TPSS gives GaAs a volume of 23 Å³/atom. When it is measured, the volume is 22.59 Å³/atom (diffraction). PBE gives Nb<sub>2</sub>B (space group P-3m1, trigonal) a volume of 15 Å³/atom. r2SCAN gives TaNbC2 (space group P4/mmm) a volume of 11 Å³/atom. PBEsol predicts that ReC<sub>2</sub> (space group P6<sub>3</sub>/mmc, hexagonal) has a volume of 10 Å³/atom. PET-OMAD-S (machine-learned potential) predicts that antifluorite K2Se (space group Fm-3m) has a volume of 37 Å³/atom. When it is measured, the volume is 37.69 Å³/atom (diffraction). AM05 gives ZnO (+1% biaxial strain in the (0001) plane) a volume of 12 Å³/atom. In the lab, unstrained ZnO (P63mc) shows a volume of 11.80 Å³/atom (diffraction). GFN1-xTB (tight binding) predicts that In<sub>2</sub>AlP<sub>2</sub>As (space group I-4m2, tetragonal) has a volume of 25 Å³/atom. PET-OMAD-S+D3(BJ) (machine-learned potential) predicts that Ga<sub>2</sub>AlNAs<sub>2</sub> (space group I-4m2, tetragonal) (-1% biaxial strain in the (001) plane) has a volume of 18 Å³/atom. vdW-DF2 gives TiSb2 (space group I4/mcm) (+1% biaxial strain in the (001) plane) a volume of 25 Å³/atom. When unstrained TiSb2 (I4/mcm) is measured, the volume is 21.51 Å³/atom (293 K, diffraction). r2SCAN predicts that KCaF<sub>3</sub> fluoroperovskite (space group Pm-3m, cubic) has a volume of 17 Å³/atom. PET-OMat-S (machine-learned potential) gives TaVC2 (space group R3m) a volume of 13 Å³/atom. r2SCAN+D3(BJ) gives LiF (space group Fm-3m) (at 10 GPa) a volume of 7 Å³/atom. Measurements on LiF (Fm-3m) at ambient pressure find a volume of 8.17 Å³/atom (diffraction). PET-OMAD-S (machine-learned potential) gives perovskite KMgF<sub>3</sub> a volume of 13 Å³/atom. As measured, KMgF3 (Pm-3m) has a volume of 12.70 Å³/atom (diffraction). PBE+D4 predicts that beta-LiAl (space group Fd-3m, cubic) (+3% uniaxial strain along [111]) has a volume of 16 Å³/atom. PBEsol predicts that Cu<sub>2</sub>O (space group Pn-3m, cubic) (-0.5% biaxial strain in the (001) plane) has a volume of 13 Å³/atom. In experiments on unstrained Cu2O (Pn-3m), the volume is 12.96 Å³/atom (diffraction). PBEsol gives pyrite FeS2 (space group Pa-3) a volume of 13 Å³/atom. Measurements on it find a volume of 13.24 Å³/atom (diffraction). PBEsol predicts that hexagonal WC (space group P-6m2, hexagonal) has a volume of 10 Å³/atom. When it is measured, the volume is 10.38 Å³/atom (300 K, diffraction). LDA gives Mo (at 2.5 GPa) a volume of 15 Å³/atom. Experimentally, Mo (Im-3m) at ambient pressure has a volume of 15.57 Å³/atom (diffraction). AM05 predicts that InN (at 4.5 GPa) has a volume of 15 Å³/atom. When InN (P63mc) at ambient pressure is measured, the volume is 15.39 Å³/atom (diffraction). MS2 predicts that CsK2P (space group Fm-3m) has a volume of 33 Å³/atom. r2SCAN gives Ti<sub>2</sub>AlN MAX phase (-3% biaxial strain in the (0001) plane) a volume of 13 Å³/atom. r2SCAN predicts that AlNiBN (space group P4/nmm, tetragonal) has a volume of 9 Å³/atom. PET-OMAD-S (machine-learned potential) predicts that Y<sub>2</sub>MgB<sub>6</sub> (space group R-3m, rhombohedral) has a volume of 11 Å³/atom. PBE predicts that AlB2-type ZrB<sub>2</sub> has a volume of 10 Å³/atom. When it is measured, the volume is 10.18 Å³/atom (diffraction). PBEsol predicts that AuAg (space group P4/mmm, tetragonal) has a volume of 17 Å³/atom. r2SCAN predicts that TiN (-1.2% uniaxial strain along [110]) has a volume of 9 Å³/atom. In the lab, unstrained TiN (Fm-3m) shows a volume of 9.51 Å³/atom (diffraction). PBEsol predicts that Ga<sub>3</sub>N<sub>2</sub>As (space group P3m1, trigonal) has a volume of 15 Å³/atom. PBE+D3(BJ) predicts that InSn<sub>3</sub> (space group I4/mmm, tetragonal) has a volume of 27 Å³/atom. PBEsol predicts that LiScS<sub>2</sub> (space group R-3m, rhombohedral) (+2.25% uniaxial strain along [1-100]) has a volume of 17 Å³/atom. r2SCAN gives A15 Mo<sub>3</sub>Al (at 3 GPa) a volume of 15 Å³/atom. PBE predicts that Al<sub>3</sub>P<sub>2</sub>As (space group P3m1, trigonal) has a volume of 22 Å³/atom. PBE predicts that T2-MgAl<sub>2</sub>C<sub>2</sub> (space group P-3m1, trigonal) has a volume of 12 Å³/atom. In experiments on it, the volume is 11.49 Å³/atom (298 K, diffraction).